First-principles data

## HfSnTe4 (P-3m1, trigonal), at a pressure of 2 GPa
r2SCAN+D3(BJ) results
a: 3.998 Å
c lattice constant: 25.80 Å
mass per unit volume: 7.510 g/cc
average nearest-neighbor distance: 2.892 Å
shortest Sn nearest-neighbour distance: 2.909 Å
longest Sn–neighbour distance in the first coordination sphere: 2.915 Å

## Ta4InGa (C2/m, monoclinic), +2% biaxial strain parallel to (001)
DFT-r2SCAN results
a: 9.857 Å
b-axis lattice constant: 3.484 Å
c lattice constant: 6.854 Å
mass per unit volume: 13.74 g/cc
average nearest-neighbor distance: 2.829 Å
shortest In nearest-neighbour distance: 2.934 Å

## Co5Ag3 (Pmm2)
DFT-r2SCAN results
a: 2.636 Å
b-axis lattice constant: 8.539 Å
c lattice constant: 4.822 Å
mass per unit volume: 9.457 g/cc
average nearest-neighbor distance: 2.525 Å

## Heusler NbCo2Al (Fm-3m, cubic), at a pressure of 8 GPa
DFT-PBEsol results
a: 5.821 Å
mass per unit volume: 8.005 g/cc
average nearest-neighbor distance: 2.521 Å
shortest Co nearest-neighbour distance: 2.521 Å
longest Co–neighbour distance in the first coordination sphere: 2.521 Å
dilatation ΔV/V: -3.476 %
experiment: NbCo2Al (Fm-3m) at ambient pressure: a = 5.935 Å

## MgHg5Te6 (P3m1), +1.5% uniaxial strain along [11-20]
DFT-r2SCAN results
a: 4.626 Å
c lattice constant: 22.72 Å
mass per unit volume: 6.992 g/cc
average nearest-neighbor distance: 2.836 Å
shortest Mg nearest-neighbour distance: 2.807 Å
longest Mg–neighbour distance in the first coordination sphere: 2.817 Å

## Cd4GeSiO8 (P2/m, monoclinic)
DFT-HSE06 results
a: 5.468 Å
b-axis lattice constant: 2.974 Å
c lattice constant: 9.642 Å
mass per unit volume: 7.185 g/cc
average nearest-neighbor distance: 1.974 Å
angle between the a and c axes of the conventional cell: 90.56 deg

## PuRh3 (Pm-3m, cubic), +3.6% biaxial strain parallel to (111)
DFT-r2SCAN results
a: 4.020 Å
mass per unit volume: 14.18 g/cc
average nearest-neighbor distance: 2.775 Å
shortest Pu nearest-neighbour distance: 2.775 Å
longest Pu–neighbour distance in the first coordination sphere: 2.908 Å
lattice strain perpendicular to the (111) planes: -3.582 %
experiment: unstrained PuRh3 (AuCu3 type, Pm-3m): a = 4.008 Å

## Ba2BiNbO6 (C2/m, monoclinic)
DFT-r2SCAN results
a: 10.46 Å
b-axis lattice constant: 6.045 Å
c lattice constant: 6.113 Å
mass per unit volume: 7.078 g/cc
average nearest-neighbor distance: 2.172 Å
angle between the a and c axes of the conventional cell: 125.3 deg

## TiAl3-type VPt3, -2.4% biaxial strain parallel to (001)
DFT-PBEsol results
a: 3.747 Å
c lattice constant: 8.021 Å
mass per unit volume: 18.76 g/cc
average nearest-neighbor distance: 2.650 Å
shortest Pt nearest-neighbour distance: 2.650 Å
longest Pt–neighbour distance in the first coordination sphere: 2.744 Å
experiment: unstrained VPt3 (I4/mmm): a = 3.861, c = 7.824 Å (diffraction)

## Na2BePbP2 (P3m1, trigonal), -3% biaxial strain parallel to (0001)
DFT-HSE06 results
a: 3.689 Å
c lattice constant: 10.60 Å
mass per unit volume: 4.310 g/cc
average nearest-neighbor distance: 2.555 Å
shortest Pb nearest-neighbour distance: 2.586 Å
longest Pb–neighbour distance in the first coordination sphere: 2.586 Å

## Ti6CoGa2 (P-62m, hexagonal)
DFT-r2SCAN results
a: 7.296 Å
c lattice constant: 3.085 Å
mass per unit volume: 5.670 g/cc
average nearest-neighbor distance: 2.575 Å

## Zr3PtPdNiAl3 (P-62m)
DFT-r2SCAN results
a: 7.076 Å
c lattice constant: 7.093 Å
mass per unit volume: 7.718 g/cc
average nearest-neighbor distance: 2.637 Å